Relaxed structures from a DFT study of Rh on Cd's site in CdS (F-43m)

They can include metastable forms and reference structures, such as a clean host or a free molecule. Learned potentials proposed many of the starting structures, and made any amorphous part.

A periodic cell (Cd26RhS27, charge +1, atomic moments summing to 1.6 μB), relaxed in r2SCAN:
54
Lattice="-8.8163 0 8.8163 0 8.8163 8.8163 -8.8163 8.8163 0" pbc="T T T"
Cd -5.905 3.005 2.911
Cd -2.915 5.831 2.923
Cd -8.825 5.942 2.942
Cd -8.815 11.697 2.93
Cd -2.992 0.087 2.99
Cd -5.833 8.754 2.981
S -4.405 4.403 4.41
S -7.344 7.335 4.445
S -10.279 10.291 4.45
Cd -5.826 0.089 5.825
Cd -2.98 8.766 5.838
Cd -2.908 3.005 5.905
Cd -5.896 5.831 5.898
Cd -11.745 5.874 5.888
Cd -8.813 8.817 5.913
Cd -5.888 11.772 5.887
S -4.441 7.34 7.346
S -7.366 4.337 7.363
S -10.274 7.321 7.358
S -13.179 10.292 7.351
S -7.354 10.303 7.356
S -10.26 13.298 7.373
Cd -14.69 5.943 8.812
Cd -8.815 5.852 8.815
Cd -2.942 5.943 8.822
Cd -11.719 8.817 8.819
Cd -5.912 8.819 8.815
Cd -14.702 11.696 8.812
Cd -2.933 11.699 8.811
Cd -8.815 11.784 8.818
Rh -8.813 17.603 8.82
S -16.237 10.053 10.207
S -10.227 16.371 10.231
S -10.266 4.337 10.268
S -13.183 7.335 10.29
S -7.357 7.323 10.275
S -10.276 10.303 10.278
S -4.448 10.294 10.283
S -13.23 13.217 10.265
S -7.369 13.298 10.265
Cd -5.89 5.875 11.742
Cd -8.818 8.82 11.72
Cd -11.747 11.772 11.743
S -10.285 7.341 13.194
S -13.227 10.304 13.223
S -7.35 10.294 13.185
S -16.182 13.218 13.222
S -10.27 13.218 13.226
S -13.225 16.143 13.226
Cd -8.809 5.944 14.693
Cd -8.824 11.698 14.698
S -10.209 10.066 16.241
S -13.223 13.219 16.182
S -16.216 16.375 16.227

A periodic cell (Cd26RhS27, charge +3), relaxed in r2SCAN:
54
Lattice="-8.8163 0 8.8163 0 8.8163 8.8163 -8.8163 8.8163 0" pbc="T T T"
Cd -2.978 2.957 0.09
Cd -5.839 5.822 0.064
Cd -5.878 2.945 2.942
Cd -2.95 5.876 2.935
Cd -2.981 0.065 2.991
Cd -0.089 2.98 2.98
Cd -8.753 5.818 2.979
Cd -5.855 8.724 2.96
S -4.415 4.408 4.403
S -7.373 7.348 4.413
S -10.278 10.27 4.426
Cd -5.824 0.061 5.837
Cd -8.728 2.955 5.84
Cd -0.068 5.846 5.84
Cd -3.002 8.716 5.815
Cd -2.944 2.964 5.87
Cd -11.728 5.863 5.903
Cd -5.884 5.876 5.867
Cd -8.822 8.813 5.916
Cd -5.897 11.727 5.886
S -10.286 7.333 7.343
S -7.35 10.275 7.343
S -7.365 4.413 7.357
S -4.431 7.351 7.362
S -13.203 10.269 7.354
S -10.271 13.216 7.362
Cd -5.838 2.976 8.724
Cd -2.979 5.845 8.746
Cd -8.816 5.922 8.817
Cd -11.711 8.813 8.809
Cd -5.929 8.816 8.819
Cd -8.821 11.71 8.808
Rh -8.814 17.572 8.82
S -16.366 10.097 10.078
S -10.136 16.327 10.131
S -10.276 4.413 10.269
S -13.216 7.348 10.259
S -7.342 7.331 10.291
S -10.285 10.276 10.281
S -4.426 10.255 10.282
S -13.226 13.21 10.287
S -7.364 13.2 10.268
Cd -5.889 5.882 11.744
Cd -8.814 8.815 11.708
Cd -11.748 11.725 11.733
S -10.27 7.351 13.206
S -13.24 10.279 13.209
S -7.35 10.252 13.211
S -16.16 13.212 13.225
S -10.291 13.189 13.229
S -13.213 16.133 13.234
S -13.22 13.192 16.159
S -16.315 16.326 16.318
S -10.079 10.08 16.376

A periodic cell (Cd26RhS27, charge -1, atomic moments summing to 1.7 μB), relaxed in r2SCAN with forces of up to 0.14 eV/Å left:
54
Lattice="-8.8163 0 8.8163 0 8.8163 8.8163 -8.8163 8.8163 0" pbc="T T T"
Cd -2.921 5.846 2.926
Cd -5.857 8.818 2.96
S -4.405 4.388 4.411
S -7.336 7.318 4.422
S -10.282 10.271 4.41
Cd -5.888 5.846 5.896
Cd -8.806 8.811 5.871
Cd -11.75 11.751 5.883
S -4.413 7.323 7.342
S -13.224 10.271 7.349
S -7.343 10.284 7.349
S -10.285 13.225 7.348
S -7.354 4.352 7.354
S -10.279 7.335 7.355
Rh -8.823 0.179 8.811
Cd -8.817 5.849 8.816
Cd -11.763 8.812 8.825
Cd -5.867 8.813 8.81
Cd -8.814 11.771 8.819
Cd -11.691 14.765 8.847
Cd -14.718 11.702 8.869
S -10.151 16.288 10.161
S -10.275 4.351 10.28
S -13.211 7.319 10.296
S -7.353 7.337 10.279
S -16.162 10.169 10.289
S -10.286 10.285 10.287
S -4.401 10.271 10.287
S -13.218 13.245 10.263
S -7.341 13.224 10.291
Cd -17.577 11.704 11.737
Cd -8.843 14.762 11.697
Cd -11.693 17.597 11.698
Cd -8.824 8.814 11.763
Cd -5.878 11.749 11.751
Cd -11.759 11.787 11.751
Cd -14.687 14.701 11.761
S -10.291 7.322 13.217
S -13.226 10.317 13.223
S -7.346 10.273 13.227
S -16.18 13.246 13.234
S -10.274 13.248 13.211
S -13.226 16.192 13.223
Cd -11.777 8.826 14.67
Cd -8.874 11.714 14.702
Cd -14.695 11.786 14.695
Cd -11.766 14.705 14.684
Cd -17.602 14.766 14.757
Cd -14.754 17.599 14.753
S -10.294 10.191 16.152
S -13.235 13.247 16.179
S -16.287 16.288 16.298
Cd -11.741 11.712 17.577
Cd -14.752 14.762 17.606

A periodic cell (Cd26RhS27, charge -3), relaxed in r2SCAN with forces of up to 0.15 eV/Å left:
54
Lattice="-8.8163 0 8.8163 0 8.8163 8.8163 -8.8163 8.8163 0" pbc="T T T"
S -4.413 4.416 4.399
S -7.337 7.358 4.371
S -10.286 10.281 4.354
Cd -2.974 2.883 5.83
Cd -0.05 5.739 5.78
Cd -8.817 8.842 5.834
Cd -5.866 5.929 5.878
Cd -6.62 0.47 6.637
S -7.333 4.43 7.33
S -10.285 7.361 7.333
S -4.351 7.358 7.339
S -7.325 10.286 7.33
S -10.348 13.145 7.335
S -13.226 10.337 7.394
Rh -17.22 8.784 8.533
Cd -8.816 5.884 8.813
Cd -11.795 8.813 8.805
Cd -5.824 8.835 8.813
Cd -8.82 11.76 8.809
Cd -5.858 14.571 8.814
Cd -14.691 11.831 8.929
Cd -11.585 14.817 8.863
S -16.262 10.221 10.091
S -10.027 16.38 10.071
S -10.309 4.415 10.272
S -13.28 7.336 10.266
S -7.329 7.357 10.282
S -10.292 10.261 10.291
S -4.338 10.27 10.284
S -7.343 13.139 10.347
S -13.16 13.338 10.295
Cd -8.761 2.876 11.635
Cd -8.86 14.787 11.627
Cd -11.776 5.911 11.728
Cd -14.785 8.93 11.659
Cd -11.666 17.467 11.678
Cd -8.812 8.806 11.791
Cd -5.835 11.679 11.777
Cd -11.755 11.792 11.759
Cd -14.597 14.814 11.841
S -16.12 13.183 13.12
S -10.316 7.337 13.237
S -13.209 10.266 13.189
S -7.39 10.316 13.235
S -10.291 13.314 13.188
S -13.279 16.362 13.294
Cd -11.844 14.795 14.612
Cd -14.656 11.778 14.651
Cd -8.945 11.787 14.718
Cd -11.656 8.967 14.78
S -13.14 13.18 16.134
S -16.274 15.784 16.198
S -10.009 10.123 16.303
Cd -11.62 11.64 17.512

A periodic cell (Cd26RhS27, charge -2, atomic moments summing to 1 μB), relaxed in r2SCAN:
54
Lattice="-8.8163 0 8.8163 0 8.8163 8.8163 -8.8163 8.8163 0" pbc="T T T"
S -4.404 4.396 4.405
S -7.337 7.332 4.371
S -10.275 10.276 4.378
Cd -8.801 8.809 5.838
Cd -5.867 5.903 5.868
Cd -11.769 11.716 5.862
Cd -8.779 14.705 5.93
S -7.33 4.409 7.332
S -4.367 7.332 7.339
S -10.277 7.352 7.346
S -7.334 10.264 7.337
S -10.297 13.176 7.332
S -13.255 10.274 7.355
Cd -8.813 5.857 8.812
Rh -17.596 8.844 8.811
Cd -11.782 8.811 8.82
Cd -5.835 8.812 8.802
Cd -8.812 11.746 8.812
Cd -5.934 14.709 8.776
Cd -14.737 11.747 8.882
Cd -11.683 14.719 8.852
S -10.133 16.228 10.135
S -16.266 10.232 10.191
S -10.294 4.41 10.295
S -13.254 7.335 10.285
S -7.343 7.353 10.277
S -10.287 10.265 10.291
S -4.371 10.279 10.275
S -13.211 13.24 10.287
S -7.331 13.179 10.297
Cd -14.75 8.899 11.692
Cd -17.566 11.752 11.715
Cd -8.854 14.717 11.685
Cd -11.656 17.571 11.656
Cd -11.761 5.904 11.756
Cd -8.819 8.809 11.786
Cd -5.863 11.717 11.765
Cd -11.765 11.762 11.77
Cd -14.674 14.717 11.766
S -13.214 10.262 13.223
S -16.147 13.238 13.228
S -10.284 13.24 13.217
S -13.22 16.223 13.22
S -10.285 7.331 13.253
S -7.354 10.278 13.255
Cd -8.891 11.741 14.744
Cd -14.669 11.758 14.674
Cd -11.769 14.716 14.672
Cd -11.679 8.903 14.756
Cd -14.787 17.569 14.782
S -13.223 13.238 16.155
S -10.162 10.207 16.286
S -16.295 16.198 16.29
Cd -11.701 11.743 17.554

A periodic cell (Cd26RhS27, atomic moments summing to 2.5 μB), relaxed in r2SCAN:
54
Lattice="-8.8163 0 8.8163 0 8.8163 8.8163 -8.8163 8.8163 0" pbc="T T T"
Cd -2.921 0.005 2.92
Cd -5.88 2.95 2.937
Cd -8.825 5.898 2.928
S -4.408 4.407 4.408
S -7.349 7.35 4.407
S -10.284 10.283 4.41
Cd -5.895 0.005 5.896
Cd -8.821 2.919 5.905
Cd -2.937 2.951 5.878
Cd -11.755 5.882 5.878
Cd -5.876 5.891 5.873
Cd -8.817 8.825 5.882
S -7.344 4.408 7.346
S -10.285 7.343 7.348
S -4.407 7.35 7.35
S -13.221 10.283 7.348
S -7.347 10.289 7.348
S -10.283 13.229 7.349
Cd -11.728 2.919 8.812
Cd -5.903 2.92 8.82
Cd -14.704 5.899 8.81
Cd -8.816 5.881 8.816
Cd -2.929 5.9 8.822
Cd -11.749 8.825 8.816
Cd -5.883 8.825 8.816
Cd -8.817 11.768 8.816
Rh -8.813 17.6 8.818
S -16.244 10.2 10.203
S -10.22 16.224 10.22
S -10.286 4.408 10.289
S -7.346 7.343 10.287
S -13.224 7.351 10.284
S -10.284 10.289 10.286
S -4.409 10.283 10.286
S -13.229 13.216 10.278
S -7.348 13.229 10.284
Cd -8.812 2.92 11.729
Cd -14.715 8.834 11.733
Cd -8.816 8.825 11.75
Cd -11.758 5.891 11.758
Cd -5.877 5.882 11.755
Cd -11.757 11.762 11.757
S -10.282 7.351 13.226
S -13.222 10.277 13.226
S -7.347 10.283 13.225
S -16.17 13.215 13.22
S -10.277 13.215 13.232
S -13.223 16.17 13.226
Cd -8.809 5.9 14.704
Cd -11.732 8.834 14.717
Cd -14.691 11.762 14.692
S -13.217 13.215 16.173
S -16.227 16.224 16.23
S -10.2 10.197 16.25

A periodic cell (Cd26RhS27, charge +2, atomic moments summing to 0.8 μB), relaxed in r2SCAN with forces of up to 0.16 eV/Å left:
54
Lattice="-8.8163 0 8.8163 0 8.8163 8.8163 -8.8163 8.8163 0" pbc="T T T"
Cd -5.873 5.876 0.049
Cd -5.877 2.944 2.936
Cd -2.932 5.845 2.925
Cd -8.767 5.873 2.948
Cd -2.957 0.055 2.962
Cd -0.04 2.936 2.96
Cd -5.851 8.745 2.967
S -4.411 4.396 4.405
S -7.353 7.334 4.431
S -10.275 10.267 4.427
Cd -2.984 8.758 5.83
Cd -5.857 0.055 5.859
Cd -2.943 2.958 5.876
Cd -5.89 5.845 5.887
Cd -11.741 5.866 5.892
Cd -0.054 5.886 5.869
Cd -8.816 8.805 5.909
Cd -5.893 11.739 5.885
S -10.284 7.324 7.347
S -4.432 7.339 7.347
S -7.349 10.275 7.346
S -7.373 4.367 7.364
S -13.208 10.266 7.359
S -10.272 13.222 7.362
Rh -8.818 0.016 8.814
Cd -5.862 2.932 8.777
Cd -8.816 5.892 8.817
Cd -2.944 5.888 8.765
Cd -11.721 8.804 8.815
Cd -5.916 8.806 8.813
Cd -8.818 11.724 8.812
Cd -2.96 11.738 8.844
S -10.115 16.342 10.126
S -16.28 10.06 10.174
S -10.269 4.366 10.261
S -13.204 7.336 10.279
S -7.347 7.325 10.286
S -10.285 10.275 10.282
S -4.423 10.259 10.276
S -13.217 13.223 10.277
S -7.361 13.213 10.272
Cd -5.886 5.877 11.746
Cd -8.819 8.806 11.717
Cd -11.749 11.736 11.736
S -10.286 7.339 13.199
S -13.236 10.289 13.214
S -7.355 10.26 13.207
S -16.17 13.224 13.234
S -10.287 13.214 13.212
S -13.22 16.153 13.229
Cd -8.787 11.74 14.668
S -13.236 13.215 16.166
S -10.18 10.068 16.264
S -16.327 16.342 16.33

A periodic cell (Cd26RhS27, charge +1, atomic moments summing to 1.6 μB), relaxed in r2SCAN:
54
Lattice="-8.8163 0 8.8163 0 8.8163 8.8163 -8.8163 8.8163 0" pbc="T T T"
Cd -5.888 5.892 0.035
Cd -2.897 0.025 2.882
Cd -5.853 2.923 2.928
Cd -8.766 5.878 2.924
S -4.399 4.404 4.384
S -7.333 7.369 4.381
S -10.26 10.281 4.369
Cd -2.952 2.92 5.836
Cd -5.855 5.904 5.842
Cd -5.921 0.037 5.899
Cd -8.802 2.981 5.858
Cd -11.759 5.922 5.863
Cd -0.058 5.89 5.863
Cd -8.8 8.833 5.866
S -7.34 4.439 7.324
S -10.28 7.367 7.327
S -4.388 7.366 7.319
S -13.24 10.285 7.346
S -7.332 10.294 7.323
S -10.29 13.187 7.318
Cd -2.929 5.878 8.746
Cd -11.741 2.974 8.803
Cd -5.885 2.977 8.788
Cd -8.81 5.916 8.795
Cd -11.741 8.835 8.802
Cd -5.876 8.827 8.783
Cd -8.811 11.744 8.795
S -10.114 16.231 10.108
S -16.271 10.221 10.167
S -4.381 10.278 10.246
S -10.282 4.437 10.265
S -13.23 7.375 10.271
S -7.338 7.367 10.265
S -10.29 10.3 10.274
S -7.337 13.193 10.274
S -13.219 13.259 10.265
Cd -8.823 2.985 11.732
Cd -11.764 5.908 11.741
Cd -5.879 5.92 11.738
Cd -8.821 8.832 11.722
Cd -14.705 8.859 11.723
Cd -11.758 11.777 11.733
S -10.29 7.372 13.21
S -13.223 10.311 13.214
S -7.361 10.285 13.216
S -16.165 13.262 13.22
S -10.293 13.255 13.204
S -13.227 16.219 13.209
Cd -11.733 8.858 14.689
Cd -14.694 11.786 14.682
S -10.165 10.219 16.246
S -13.23 13.26 16.155
S -16.338 16.245 16.309
Rh -8.816 8.817 17.621

A periodic cell (Cd26RhS27, charge +1), relaxed in r2SCAN with forces of up to 0.10 eV/Å left:
54
Lattice="-8.8163 0 8.8163 0 8.8163 8.8163 -8.8163 8.8163 0" pbc="T T T"
Cd -2.913 0.085 2.899
Cd -2.903 5.781 2.884
Cd -8.782 5.986 2.878
Cd -5.764 8.734 3.036
S -4.402 4.377 4.395
S -10.255 10.283 4.416
S -7.323 7.318 4.452
Cd -3.037 8.751 5.744
Cd -5.903 0.087 5.878
Cd -2.92 2.96 5.88
Cd -5.905 5.782 5.902
Cd -11.761 5.922 5.853
Cd -8.795 8.817 5.895
S -10.273 7.335 7.341
S -4.449 7.326 7.307
S -7.339 10.315 7.33
S -10.269 13.263 7.343
S -7.38 4.296 7.365
S -13.204 10.283 7.357
Rh -8.812 0.288 8.8
Cd -8.814 5.858 8.794
Cd -14.743 5.987 8.825
Cd -2.886 5.99 8.768
Cd -11.724 8.815 8.815
Cd -5.899 8.819 8.778
Cd -8.812 11.775 8.799
Cd -14.681 11.717 8.851
S -10.06 16.45 10.058
S -10.245 4.3 10.23
S -7.354 7.337 10.248
S -4.42 10.286 10.239
S -13.2 13.29 10.239
S -13.17 7.319 10.286
S -16.126 10.031 10.312
S -10.284 10.313 10.267
S -7.355 13.264 10.257
Cd -5.875 5.92 11.736
Cd -8.827 8.818 11.7
Cd -11.739 11.815 11.714
Cd -5.883 11.782 11.715
Cd -17.585 11.722 11.757
S -10.301 7.322 13.146
S -7.367 10.291 13.178
S -13.223 10.37 13.204
S -16.183 13.29 13.229
S -10.268 13.291 13.178
S -13.226 16.233 13.203
Cd -8.863 11.728 14.645
Cd -8.85 5.985 14.717
Cd -14.709 11.816 14.691
S -10.316 10.053 16.1
S -13.247 13.29 16.165
S -16.379 16.449 16.359
Cd -11.768 11.723 17.557

A periodic cell (Cd26RhS27, charge +1, atomic moments summing to 3.3 μB), relaxed in r2SCAN:
54
Lattice="-8.8163 0 8.8163 0 8.8163 8.8163 -8.8163 8.8163 0" pbc="T T T"
Cd -2.929 0.031 2.918
Cd -5.873 2.954 2.92
Cd -8.803 5.902 2.915
S -4.403 4.411 4.389
S -7.347 7.357 4.39
S -10.265 10.29 4.386
Cd -2.93 2.955 5.849
Cd -5.881 0.037 5.858
Cd -8.8 2.971 5.853
Cd -11.755 5.912 5.866
Cd -5.862 5.898 5.85
Cd -8.803 8.836 5.869
S -7.353 4.431 7.328
S -10.283 7.366 7.326
S -4.395 7.365 7.331
S -13.225 10.295 7.332
S -7.336 10.299 7.326
S -10.272 13.226 7.33
Cd -11.749 2.97 8.817
Cd -5.88 2.969 8.776
Cd -14.698 5.893 8.822
Cd -8.813 5.922 8.797
Cd -2.936 5.887 8.775
Cd -11.742 8.84 8.797
Cd -5.881 8.835 8.789
Cd -8.812 11.754 8.796
S -16.242 10.196 10.159
S -10.221 16.263 10.166
S -10.272 4.43 10.266
S -13.227 7.37 10.263
S -7.337 7.366 10.267
S -10.288 10.301 10.271
S -4.397 10.288 10.259
S -13.228 13.239 10.264
S -7.355 13.226 10.269
Cd -8.828 2.97 11.737
Cd -11.763 5.901 11.74
Cd -5.878 5.91 11.733
Cd -14.695 8.829 11.743
Cd -8.819 8.835 11.72
Cd -11.756 11.777 11.73
S -10.278 7.361 13.205
S -13.223 10.306 13.21
S -7.358 10.294 13.206
S -16.161 13.242 13.207
S -10.288 13.242 13.207
S -13.222 16.188 13.206
Cd -8.832 5.902 14.679
Cd -11.748 8.829 14.67
Cd -14.694 11.782 14.683
S -13.219 13.241 16.152
S -16.223 16.265 16.24
S -10.196 10.193 16.258
Rh -8.81 8.822 17.615

A periodic cell (Cd63RhS64, charge +1, atomic moments summing to 1.6 μB), relaxed in r2SCAN:
128
Lattice="-11.755 0 11.755 0 11.755 11.755 -11.755 11.755 0" pbc="T T T"
Cd -8.838 8.814 0.051
Cd -2.945 5.884 2.943
Cd -11.7 8.798 2.937
Cd -5.879 8.816 2.943
Cd -14.632 11.758 2.884
Cd -8.793 5.84 2.957
S -4.401 4.39 4.402
S -7.343 7.336 4.408
S -10.278 10.288 4.404
S -13.2 13.203 4.389
Cd -11.752 5.878 5.874
Cd -5.875 5.862 5.874
Cd 0 5.88 5.883
Cd -14.686 8.821 5.878
Cd -8.804 8.813 5.878
Cd -2.947 8.813 5.874
Cd -11.744 11.747 5.892
Cd -14.694 14.672 5.867
Cd -8.815 14.694 5.883
S -7.348 4.391 7.349
S -10.284 7.345 7.342
S -4.408 7.335 7.343
S -13.22 10.281 7.348
S -7.34 10.285 7.345
S -16.165 13.204 7.344
S -10.278 13.218 7.347
S -13.22 16.14 7.334
Cd -11.745 2.95 8.824
Cd -2.959 5.839 8.795
Cd -14.694 5.889 8.816
Cd -8.806 5.884 8.808
Cd -17.637 8.824 8.827
Cd -11.747 8.818 8.817
Cd -5.872 8.815 8.809
Cd -0.059 8.804 8.824
Cd -8.815 11.75 8.817
Cd -14.688 11.751 8.821
Cd -17.643 14.672 8.815
Cd -11.756 14.681 8.815
Cd -5.879 14.693 8.817
Cd -8.823 17.63 8.825
Cd -8.877 0.009 8.872
S -10.288 4.416 10.289
S -7.339 7.346 10.286
S -13.225 7.352 10.282
S -16.161 10.282 10.289
S -10.283 10.283 10.285
S -4.392 10.29 10.282
S -19.126 13.204 10.309
S -13.222 13.216 10.287
S -7.343 13.218 10.282
S -16.176 16.14 10.288
S -10.279 16.143 10.282
S -13.229 19.051 10.281
Cd -8.815 8.818 11.748
Cd -2.92 8.806 11.707
Cd -5.887 11.746 11.746
Cd -14.668 2.94 11.758
Cd -8.837 2.943 11.751
Cd -11.752 5.902 11.753
Cd -14.691 8.818 11.759
Cd -17.619 11.749 11.762
Cd -11.753 11.75 11.754
Cd -14.693 14.681 11.752
Cd -8.813 14.681 11.757
Cd -17.628 17.632 11.754
Cd -11.753 17.59 11.755
Cd -5.881 17.634 11.754
Rh -11.756 23.499 11.761
S -22.154 13.133 13.125
S -13.035 22.095 13.057
S -13.216 4.415 13.218
S -16.167 7.346 13.222
S -10.281 7.352 13.226
S -19.113 10.293 13.228
S -13.223 10.283 13.224
S -7.345 10.281 13.221
S -16.163 13.219 13.229
S -10.285 13.216 13.223
S -4.379 13.201 13.2
S -13.228 16.144 13.229
S -7.331 16.14 13.221
S -19.116 16.151 13.223
S -16.134 19.122 13.213
S -10.28 19.053 13.23
Cd -11.762 2.95 14.685
Cd -8.815 5.89 14.694
Cd -11.759 8.817 14.691
Cd -5.874 8.821 14.686
Cd -20.594 11.767 14.676
Cd -14.692 11.75 14.692
Cd -8.819 11.75 14.687
Cd -17.629 14.693 14.693
Cd -11.751 14.681 14.694
Cd -5.862 14.671 14.691
Cd -14.687 17.627 14.687
S -19.117 13.222 16.149
S -13.215 19.119 16.141
S -16.118 22.054 16.12
S -13.222 7.344 16.166
S -16.167 10.286 16.164
S -10.286 10.281 16.16
S -13.229 13.219 16.163
S -7.341 13.204 16.163
S -10.286 16.142 16.174
S -22.038 16.155 16.154
S -16.162 16.167 16.163
S -19.099 19.115 16.167
Cd -8.825 8.823 17.636
Cd -11.762 11.748 17.615
Cd -17.631 11.762 17.633
Cd -14.693 14.693 17.628
Cd -8.812 14.674 17.638
Cd -17.633 17.636 17.634
Cd -17.632 23.49 17.633
S -13.229 10.29 19.104
S -16.145 13.221 19.119
S -10.306 13.206 19.117
S -19.103 16.168 19.107
S -13.224 16.155 19.113
S -22.052 19.123 19.13
S -16.168 19.114 19.103
S -19.147 22.056 19.148
Cd -14.667 11.767 20.59
S -16.146 16.15 22.044
S -13.103 13.13 22.139
S -19.133 19.127 22.057
S -22.234 22.107 22.213

A periodic cell (Cd63RhS64, charge +3), relaxed in r2SCAN:
128
Lattice="-11.755 0 11.755 0 11.755 11.755 -11.755 11.755 0" pbc="T T T"
Cd -2.971 2.961 0.079
Cd -8.78 8.775 0.061
Cd -5.865 8.805 2.948
Cd -2.976 0.061 2.982
Cd -5.897 2.955 2.956
Cd -0.075 2.975 2.976
Cd -8.807 5.863 2.95
Cd -2.955 5.898 2.953
Cd -11.697 8.774 2.975
Cd -8.793 11.679 2.962
S -4.408 4.407 4.408
S -7.353 7.349 4.403
S -10.308 10.296 4.412
S -13.215 13.21 4.42
Cd -8.801 2.954 5.861
Cd -2.954 2.959 5.898
Cd -5.88 5.886 5.877
Cd 0 5.879 5.878
Cd -14.689 8.812 5.9
Cd -8.809 8.805 5.891
Cd -2.952 8.806 5.859
Cd -17.631 11.756 5.88
Cd -11.757 11.756 5.934
Cd -5.886 11.756 5.87
Cd -8.821 14.685 5.89
S -7.349 4.406 7.349
S -10.296 7.342 7.344
S -7.35 10.29 7.344
S -16.164 13.215 7.346
S -13.218 16.167 7.348
S -4.406 7.352 7.35
S -13.23 10.277 7.355
S -10.283 13.227 7.355
Cd -8.773 0.06 8.782
Cd -11.679 2.96 8.787
Cd -5.857 2.959 8.801
Cd -14.687 5.881 8.824
Cd -8.804 5.897 8.802
Cd -2.95 5.871 8.805
Cd -17.61 8.812 8.822
Cd -11.751 8.823 8.824
Cd -5.899 8.806 8.803
Cd -0.059 8.787 8.786
Cd -8.826 11.749 8.823
Cd -2.988 11.671 8.77
Cd -14.686 11.76 8.824
Cd -11.763 14.688 8.823
Cd -5.894 14.686 8.82
Cd -8.821 17.611 8.818
S -10.3 4.414 10.299
S -13.231 7.35 10.28
S -7.347 7.343 10.294
S -16.155 10.277 10.28
S -10.287 10.283 10.287
S -4.42 10.296 10.305
S -19.09 13.21 10.296
S -13.225 13.222 10.286
S -7.358 13.227 10.281
S -16.162 16.167 10.293
S -10.283 16.154 10.281
S -13.21 19.101 10.302
Cd -8.781 2.972 11.68
Cd -2.972 8.787 11.696
Cd -14.687 14.687 11.748
Cd -11.757 5.934 11.755
Cd -5.878 5.878 11.755
Cd -14.687 8.823 11.76
Cd -8.825 8.824 11.75
Cd -17.575 11.755 11.754
Cd -11.756 11.755 11.755
Cd -5.938 11.758 11.758
Cd -8.826 14.687 11.761
Cd -11.759 17.579 11.752
Cd -5.874 17.625 11.755
Rh -11.754 23.48 11.758
S -22.232 13.045 13.032
S -13.067 22.211 13.065
S -13.213 4.414 13.212
S -16.167 7.342 13.215
S -10.281 7.351 13.231
S -19.097 10.295 13.204
S -13.224 10.283 13.224
S -7.355 10.277 13.232
S -16.155 13.227 13.229
S -10.286 13.22 13.225
S -4.419 13.204 13.22
S -19.129 16.134 13.225
S -13.229 16.153 13.228
S -7.347 16.161 13.219
S -16.14 19.123 13.23
S -10.302 19.094 13.209
Cd -8.822 5.891 14.689
Cd -11.761 8.824 14.686
Cd -5.897 8.818 14.691
Cd -14.688 11.748 14.686
Cd -8.825 11.76 14.687
Cd -17.621 14.685 14.689
Cd -11.75 14.687 14.686
Cd -14.694 17.61 14.689
S -19.138 13.221 16.128
S -22.04 16.135 16.138
S -13.232 19.114 16.143
S -16.14 22.029 16.147
S -13.217 7.343 16.166
S -16.167 10.29 16.162
S -10.28 10.277 16.157
S -13.229 13.226 16.154
S -7.345 13.211 16.168
S -16.167 16.156 16.164
S -10.292 16.16 16.165
S -19.101 19.094 16.165
Cd -8.82 8.818 17.615
Cd -11.753 11.757 17.575
Cd -14.691 14.686 17.617
Cd -17.633 17.628 17.633
Cd -11.757 17.624 17.637
S -13.206 10.296 19.094
S -16.143 13.222 19.125
S -10.292 13.202 19.095
S -13.224 16.121 19.134
S -19.102 16.157 19.099
S -22.036 19.124 19.128
S -16.161 19.087 19.105
S -19.119 22.028 19.126
S -16.134 16.122 22.043
S -19.123 19.115 22.035
S -13.035 13.03 22.236
S -22.199 22.211 22.203
